DFT results

Compound; Symmetry; Functional; Average volume per atom [Å3/atom]; experiment
ZnIn2Te4; P-42m; r²SCAN+rVV10; 33.5; -
triclinic Hg2Si2O5; P1, triclinic; HSE06; 18.9; -
tetragonal AlInHgTe4; I-4, tetragonal; r²SCAN; 34.3; -
hexagonal CuNiSr2; P63/mmc, hexagonal; r²SCAN; 29.9; -
TiHg; P4/nmm; PBE; 19.5; TiHg (P4/mmm): volume 18.29 Å³/atom (diffraction)
rhombohedral Ta3YS6; R32, rhombohedral; r²SCAN; 19.9; -
NaAu; R-3m; PBEsol; 21.1; -
monoclinic GaNaI3Cl; P21/c, monoclinic; PBEsol; 35.9; -
tetragonal ThPbTe; P4/nmm, tetragonal; PBEsol; 29.6; -
Pd4PtZnSe; P4/mmm; r²SCAN; 15.7; -
orthorhombic V4Nb5S; Amm2, orthorhombic; r²SCAN; 16.0; -
orthorhombic ZnYRbS3; Cmcm, orthorhombic; r²SCAN+rVV10; 25.2; -
tetragonal Mg7Sr2LiP2; P4/nmm, tetragonal; PBEsol; 22.3; -
triclinic Li3ScB2O6; P-1, triclinic; PBEsol; 9.3; Li3ScB2O6 (P21/c): volume 9.69 Å³/atom (293 K, diffraction)
orthorhombic vanadium(V) oxide; Pna21, orthorhombic; r²SCAN; 14.6; V2O5 (Pmmn): volume 12.80 Å³/atom (292 K, diffraction)
monoclinic Ca6Ge2Se3S5; Pm, monoclinic; HSE06; 23.6; -
rhombohedral In2BH4Br; R3m, rhombohedral; r²SCAN; 18.7; -
tetragonal Al8Cu4Y; I4/mmm, tetragonal; r²SCAN; 15.0; -
trigonal In3Pd2; P-3m1, trigonal; r²SCAN; 20.0; -
marcasite-type iron diphosphide; -; r²SCAN; 12.6; -
CuGeSe2Br; Pmn21; r²SCAN+D4; 24.8; -
monoclinic ZnCsSb2; P21/c, monoclinic; r²SCAN; 38.4; -
monoclinic Te3SeO8; P21, monoclinic; HSE06+D3; 14.2; Te3SeO8 (P-1): volume 14.64 Å³/atom (diffraction)
tetragonal Pd2MgH2; I4/mmm, tetragonal; r²SCAN; 10.3; -